Simulation summary

Crystal; Symmetry; Functional; Remark; Result; lab value
PtSbTe; Pmn21; r2SCAN+rVV10; -; "interband part of Im ε(ω) at a photon energy of 0.5 eV 52; interband part of Im ε(ω) at a photon energy of 0.75 eV 25; interband part of Im ε(ω) at a photon energy of 1 eV 18; interband part of Im ε(ω) at a photon energy of 1.25 eV 13; interband part of Im ε(ω) at a photon energy of 1.5 eV 14; interband part of Im ε(ω) at a photon energy of 2 eV 18"; -
Zr₂NiIr intermetallic; P2₁/m; DFT (r2SCAN); -; "mean Bader basin volume V_Bader of Zr 13.8 Å³; mean Bader basin volume V_Bader of Ni 17.3 Å³; mean Bader basin volume V_Bader of Ir 25.1 Å³"; -
MoSeCl₃; C2/c; r2SCAN+U+rVV10; -; volume 25 A^3/atom; volume = 24.53 Å³/atom (293 K, diffraction)
CeNiV₂O₈ (cerium nickel vanadium oxide); P3̄m1; r2SCAN+U; -; "hole effective mass in the ab plane 2.7 mₑ; effective mass of holes in the c direction 6.3 mₑ"; -
La₃Cu₃Au intermetallic; Imm2; DFT (r2SCAN); -; "nearest-neighbour Cu–Cu distance 2.51 Å; distance between the nearest copper and gold atoms 2.63 Å; distance between the nearest lanthanum and copper atoms 3.01 Å; distance between the nearest lanthanum and gold atoms 3.15 Å"; -
Ag₂Bi₂Al₂S₃Cl₈; P6̄2c; r2SCAN shifted to the HSE06 gap + spin-orbit coupling; -; "refractive index at 589 nm (E ⊥ c) 2.48; n (E ∥ c, λ = 589 nm) 2.14"; -
Ca2ZnSb2; Cmc21; r2SCAN + spin-orbit coupling; -; "magnitude of the valence-band spin splitting 62 meV; spin-splitting coefficient α_VB 1.3 eV Å; conduction-band spin splitting 0.00 meV; SOC-induced spin-splitting parameter α (conduction band) 0.19 eV Å"; -
serpentine Co₃Si₂O₅(OH)₄; P31m; r2SCAN+U+rVV10; -; "energy above hull (E_hull) 0.0 meV atom⁻¹; density 3.54 g cm⁻³"; -
CaLaAl intermetallic; R3̄m; DFT (r2SCAN); -; "Re(ε) at 633 nm -3.3; imaginary part of the relative permittivity at 633 nm 26"; -
YAgZn₁₁ intermetallic; C2/m; DFT (r2SCAN); -; "unscreened Drude ħω_p 5.74 eV; unscreened plasma energy (minimum over polarisation directions) 5.10 eV; lowest plasmon energy ħω_pl 12.03 eV; plasmonic quality factor −ε_1/ε_2 at 633 nm 0.25; solar absorptance α_s (opaque) 30 %; light transmittance τ_v of a 10 nm layer 15 %"; -
AgAu₃Zn₅ intermetallic; P6₃/mcm; DFT (r2SCAN); -; "interband part of Im ε(ω) at a photon energy of 0.5 eV 186; interband part of Im ε(ω) at a photon energy of 0.75 eV 88; interband part of Im ε(ω) at a photon energy of 1 eV 58; interband part of Im ε(ω) at a photon energy of 1.25 eV 41; interband part of Im ε(ω) at a photon energy of 1.5 eV 33; interband part of Im ε(ω) at a photon energy of 2 eV 16"; -
Sc₅Hf₃ intermetallic; Pmm2; DFT (r2SCAN); metallic, and in good metals electrons carry most of the heat; "B/G ratio 1.67; longitudinal sound velocity 4.44 km/s; transverse speed of sound 2.56 km/s; mean sound velocity v_m 2.85 km/s; Θ_D 295 K; κ_L,min 0.65 W m⁻¹ K⁻¹"; -
TiV6Cr2; C2/m; DFT (r2SCAN); -; "EFG V_zz (Ti) -1.90 ×10²¹ V/m²; EFG asymmetry parameter η at the Ti site 1; Ti NQCC (absolute value) 11.4 MHz; frequency of the uppermost Ti NQR line 2.17 MHz; EFG V_zz (Cr) -0.91 ×10²¹ V/m²; EFG asymmetry parameter η at the Cr site 0.96"; -
Ba₃Ru₂OsO₉ (barium ruthenium osmium oxide); R3̄m; DFT (r2SCAN); -; volume 14 A^3/atom; -
AgIn₂Al intermetallic; R3m; DFT (r2SCAN); -; ρλ along the worst axis 17.1 ×10⁻¹⁶ Ω m²; -
BaSrCa₂Au₄ intermetallic; R3̄m; DFT (r2SCAN); -; "barium 5d density of states at the Fermi energy per eV per barium atom 0.92; strontium 4d density of states at the Fermi energy per eV per strontium atom 0.69; calcium 3d density of states at the Fermi energy per eV per calcium atom 0.53; gold 5d density of states at the Fermi energy per eV per gold atom 0.034"; -